DFT results

| Crystal | Space group | System | experiment | Theory | Remark | Result |
|---|---|---|---|---|---|---|
| Al2Ga2PAs3 | Cm | +2% axial strain in the [100] direction | - | PBE+D4 | - | average electron effective mass 0.08 m₀ |
| NiAsSe3 | C2/m | (001) biaxial strain, ε = -2.4% | - | rev-vdW-DF2 | - | density of states within about 0.2 eV of the Fermi energy 0.618 states/eV per atom; strain energy per atom 5.737 meV/atom; mean in-plane normal stress in the tension-positive convention -1.855 GPa |
| LaBi | Fm-3m | - | - | GGA-PBEsol | - | volume 35 A^3/atom |
| ScGaGeSiO7 | P1 | -2% biaxial strain in the (001) plane | - | r²SCAN | - | frequency of the lowest Γ-point optical mode (negative values denote imaginary frequencies) 111.1 cm^-1; mean high-frequency relative permittivity 3.461; mean long-wavelength refractive index 1.860 |
| Mo2W2BP | P21 | +0.5% axial strain in the [100] direction | - | r²SCAN | - | cell parameter a 5.561 Å; lattice parameter b 5.028 Å; c 6.291 Å; mass density 11.82 g/cc; nearest-neighbor distance averaged over all atoms 2.281 Å; distance from tungsten to the closest atom in its first coordination shell 2.250 Å |
| MoZrN2 | P-6m2 | (0001) biaxial strain, ε = +1% | - | vdW-DF-cx | - | volume 13 A^3/atom |
| VZr2CN2 | P3m1 | - | - | r2SCAN+rVV10 | doubtful: it includes the strain energy of another functional's geometry | ΔEf -1.5 eV per atom |
| ZrTiN2 | P4/mmm | - | - | LDA | - | density of states within about 0.2 eV of the Fermi energy 0.399 states/eV per atom; ⟨vF⟩ 7.501 10⁵ m/s |
| TaSi4C3Ge2 | P3m1 | - | - | rev-vdW-DF2 | - | density of states within about 0.2 eV of the Fermi energy 0.374 states/eV per atom |
| GaScY6N8 | C2/m | +3% axial strain in the [010] direction | - | PET-OMat-S+D3(BJ) (machine-learned potential) | - | strain energy per atom 9.272 meV/atom; uniaxial normal stress (compression negative) 6.987 GPa |
| Nb3TaSi3Ge | Pm | +2.4% axial strain in the [001] direction | - | r²SCAN | - | density of states within about 0.2 eV of the Fermi energy 0.402 states/eV per atom; strain energy per atom 5.065 meV/atom; uniaxial normal stress (compression negative) 4.044 GPa |
| Hg6S5Se | P3m1 | - | - | SevenNet-0 (machine-learned potential) | - | volume 28 A^3/atom |
| ordered Hf0.5Ti0.5Si2 | Amm2 | +1% axial strain in the [001] direction | - | GGA-PBE | - | theoretical energy gap 0.0 eV |
| MgCaLi4Si2 | R3m | (0001) biaxial strain, ε = -1% | - | PET-OMat-S (machine-learned potential) | - | strain energy per atom 0.908 meV/atom; mean in-plane normal stress in the tension-positive convention -0.695 GPa |
| Ti2WHfO8 | Pmmm | - | - | LDA | doubtful: it includes the strain energy of another functional's geometry | ΔEf -3.2 eV per atom |
| 4H-SiC | P63mc | +1% uniaxial strain along [11-20] | - | GGA-PBEsol | - | strain energy per atom 1.295 meV/atom; uniaxial normal stress (compression negative) 4.532 GPa |
| Rb2HgF4 | I4/mmm | at 1.5 GPa | - | r²SCAN | - | directional harmonic mean hole mass ⟨1/mh*⟩⁻¹ 0.823 m₀ |
| Na6O2BrI | P4/mmm | (100) biaxial strain, ε = +1% | - | HSE06 | - | theoretical energy gap 3.2 eV |
| SnSSe | C2/m | +1% uniaxial strain along [010] | - | PBE+D3(BJ) | - | strain energy per atom 0.675 meV/atom; uniaxial normal stress (compression negative) 0.966 GPa |
| ordered In0.5Al0.5Sb | P-4m2 | - | - | revPBE | - | theoretical lowest direct bandgap 0.595 eV |
| Sn2HfZrO6 | P4/mmm | on the lattice of Pb2HfZrO6 | - | r²SCAN | doubtful | directional harmonic mean hole mass ⟨1/mh*⟩⁻¹ 0.423 m₀ |
| AlBN2 | R3m | (0001) biaxial strain, ε = -2% | - | r²SCAN | - | cell parameter a 2.795 Å; c 14.05 Å; mass density 3.449 g/cc; nearest-neighbor distance averaged over all atoms 1.631 Å; distance from aluminum to the closest atom in its first coordination shell 1.781 Å; maximum distance from Al to its first-shell neighbors 1.872 Å |
| KAgBrI | R3m | - | - | MACE-MPA-0 (machine-learned potential) | - | ΔEf -1.0 eV per atom |
| NiAs-type IrSn | P63/mmc | - | volume 19.05 Å³/atom (diffraction) | RPBE | - | volume 20 A^3/atom |